ordered Mg₀.₂Cd₀.₂Zn₀.₆Se (#160)
functional: r²SCAN
lowest optical phonon frequency at Γ (imaginary shown as negative): 28.32 cm^-1
mean electronic dielectric constant ε∞: 5.936
static refractive index n(0) averaged over directions: 2.436

TaNbSi (Fmmm)
functional: r²SCAN
lowest optical phonon frequency at Γ (imaginary shown as negative): 115.4 cm^-1

CuRhTiSi₂ (#119)
functional: PBEsol
lowest optical phonon frequency at Γ (imaginary shown as negative): 106.5 cm^-1
phonon-induced electrical resistivity parallel to the basal plane at 300 K: 47.34 uOhm cm
phonon-limited electrical resistivity ρc at 300 K: 42.08 uOhm cm
electron-phonon coupling constant λ: 0.335
electron mean free path λ (300 K): 5.791 nm

ordered Hg₀.₅Cd₀.₅S (#8)
functional: PET-OMat-S+D3(BJ) (machine-learned potential)
lowest optical phonon frequency at Γ (imaginary shown as negative): 24.00 cm^-1

RbO₂Cl (#63), same cell size and shape as CsO₂Cl
functional: r²SCAN
lowest optical phonon frequency at Γ (imaginary shown as negative): 12.25 cm^-1
mean electronic dielectric constant ε∞: 2.256
static refractive index n(0) averaged over directions: 1.502

Fe₂CaSi₂ (#139), uniaxially strained by +2% along [100]
functional: PBEsol
lowest optical phonon frequency at Γ (imaginary shown as negative): 192.0 cm^-1

Zn₂Co₂Ge (#164)
functional: HSE12
lowest optical phonon frequency at Γ (imaginary shown as negative): -120.3 cm^-1

orthorhombic yttrium monoaluminate, pressurized to 9 GPa
functional: r²SCAN
lowest optical phonon frequency at Γ (imaginary shown as negative): 138.8 cm^-1
mean electronic dielectric constant ε∞: 3.854
static refractive index n(0) averaged over directions: 1.963
experiment: YAlO3 (Pnma) at ambient pressure: refractive index = 1.95 (298 K, Ce-activated); YAlO3 (orthorhombic distorted perovskite (Pbnm), Pnma) at ambient pressure: electronic permittivity = 3.7 (single crystal, along c, 300 K, spectroscopic ellipsometry)

RhIr7 (Fm-3m)
functional: PBEsol
lowest optical phonon frequency at Γ (imaginary shown as negative): 112.9 cm^-1

ZnC₄H₄O₄ (#5)
functional: PBEsol
lowest optical phonon frequency at Γ (imaginary shown as negative): 95.10 cm^-1
mean electronic dielectric constant ε∞: 2.525
static refractive index n(0) averaged over directions: 1.589

Al₄N₃P (#215), (001) biaxial strain, ε = +1.5%
functional: PBEsol
lowest optical phonon frequency at Γ (imaginary shown as negative): 231.5 cm^-1
orientation-averaged phonon thermal conductivity at 300 K: 56.54 W/(m·K)
lattice thermal conductivity perpendicular to the c axis at 300 K: 57.40 W/(m·K)
c-axis κ_lat at 300 K: 54.82 W/(m·K)
average κL at 300 K (isotopically pure): 56.55 W/(m·K)

CrB-type scandium monosilicide (#63)
functional: PET-OMAD-S (machine-learned potential)
lowest optical phonon frequency at Γ (imaginary shown as negative): 187.5 cm^-1

ordered SrS₀.₅Te₀.₅ (#123), same cell size and shape as Ba₂STe
functional: PET-OMAD-S+D3(BJ) (machine-learned potential)
lowest optical phonon frequency at Γ (imaginary shown as negative): -40.15 cm^-1

Bi₂AsN (#123)
functional: HSE06
lowest optical phonon frequency at Γ (imaginary shown as negative): -288.4 cm^-1

InTi₄C₂S (#187)
functional: SevenNet-l3i5 (machine-learned potential)
lowest optical phonon frequency at Γ (imaginary shown as negative): 62.31 cm^-1

OsLaNaH₆ (#216)
functional: PET-MAD-S 1.6 (machine-learned potential)
lowest optical phonon frequency at Γ (imaginary shown as negative): 133.7 cm^-1

InYCu (#194)
functional: r²SCAN
lowest optical phonon frequency at Γ (imaginary shown as negative): 28.92 cm^-1

cubic perovskite rubidium magnesium trichloride
functional: WC
lowest optical phonon frequency at Γ (imaginary shown as negative): 53.20 cm^-1

AlFeMnMo (#99), (100) biaxial strain, ε∥ = +3.6%, ε⊥ = 0
functional: HSE06
lowest optical phonon frequency at Γ (imaginary shown as negative): 155.8 cm^-1

Sn3Ge2Si (Imm2)
functional: r²SCAN
lowest optical phonon frequency at Γ (imaginary shown as negative): 60.12 cm^-1
orientation-averaged phonon thermal conductivity at 300 K: 22.41 W/(m·K)
average κL at 300 K (isotopically pure): 24.71 W/(m·K)

InSbO₄ (indium antimonate) (#63), same cell size and shape as InAsO₄
functional: MACE-MPA-0 (machine-learned potential)
lowest optical phonon frequency at Γ (imaginary shown as negative): 90.67 cm^-1

MgY3O (Pm-3m)
functional: LDA
lowest optical phonon frequency at Γ (imaginary shown as negative): 129.9 cm^-1

Ni₂Mo (#71), same cell size and shape as MoPt₂
functional: HSE06
lowest optical phonon frequency at Γ (imaginary shown as negative): 91.78 cm^-1

beta-ZrBaP₂O₈
functional: SevenNet-l3i5 (machine-learned potential)
lowest optical phonon frequency at Γ (imaginary shown as negative): -44.32 cm^-1

PtSSe (#156), pressurized to 4 GPa
functional: r²SCAN+D3(BJ)
lowest optical phonon frequency at Γ (imaginary shown as negative): 36.71 cm^-1

V₃NbSc₄Si₄ (#121)
functional: SevenNet-l3i5 (machine-learned potential)
lowest optical phonon frequency at Γ (imaginary shown as negative): 79.70 cm^-1

Cu₂SiSe₃ (#44), pressurized to 2 GPa
functional: r²SCAN
lowest optical phonon frequency at Γ (imaginary shown as negative): 50.56 cm^-1

ordered GeS₀.₂₅Se₀.₅Te₀.₂₅ (#123)
functional: PBEsol
lowest optical phonon frequency at Γ (imaginary shown as negative): -116.4 cm^-1

Ca2ZrMnO6 (Fm-3m), on the lattice of Sr2ZrMnO6
functional: HSE06
lowest optical phonon frequency at Γ (imaginary shown as negative): -189.5 cm^-1

Co₂YGe₂ (#139)
functional: PBEsol
lowest optical phonon frequency at Γ (imaginary shown as negative): 145.0 cm^-1

Sr3ZnO4 (I-42m)
functional: PBEsol
lowest optical phonon frequency at Γ (imaginary shown as negative): 107.6 cm^-1
mean electronic dielectric constant ε∞: 4.027
static refractive index n(0) averaged over directions: 2.007
refractive index difference ne − no: -0.100

Ba₄SbTe₂Cl (#139)
functional: PET-MAD-S 1.6 (machine-learned potential)
lowest optical phonon frequency at Γ (imaginary shown as negative): 38.03 cm^-1